| compound | space group | case | functional | volume per atom [Å³ per atom] | measured |
|---|---|---|---|---|---|
| OsGa3 | P42/mnm | - | DFT-r2SCAN | 17.8 | - |
| Pb3La2Nd4O6 (lead lanthanum neodymium oxide) | No. 139 | - | DFT-r2SCAN | 23.4 | - |
| Na2(N3)F | No. 15 | - | DFT-r2SCAN | 13.0 | - |
| MoReO4Cl2 | No. 11 | - | r2SCAN+rVV10 | 21.0 | - |
| Cu2NiO3 (copper nickel oxide) | No. 59 | - | DFT-r2SCAN | 9.7 | - |
| ZnBe2N2 (zinc beryllium nitride) | No. 62 | - | DFT-r2SCAN | 8.2 | - |
| NaOH·3H2O | No. 7 | - | r2SCAN+rVV10 | 7.4 | - |
| RbYbSe2 (rubidium ytterbium selenide) | No. 166 | - | r2SCAN+rVV10 | 29.7 | - |
| iridium tribromide | No. 148 | - | r2SCAN+D4 | 26.5 | IrBr3 (C2/m): volume = 25.96 Å³/atom (diffraction) |
| intermetallic MnNiPd | No. 107 | - | DFT-r2SCAN | 13.1 | - |
| cubic antiperovskite Mn3AgN | - | - | DFT-r2SCAN | 13.0 | volume = 12.99 Å³/atom (diffraction) |
| CsAgCl3 (cesium silver chloride) | No. 139 | spin-unpolarized | HSEsol | 27.7 | CsAgCl3 (I4/mmm): volume = 28.23 Å³/atom (diffraction) |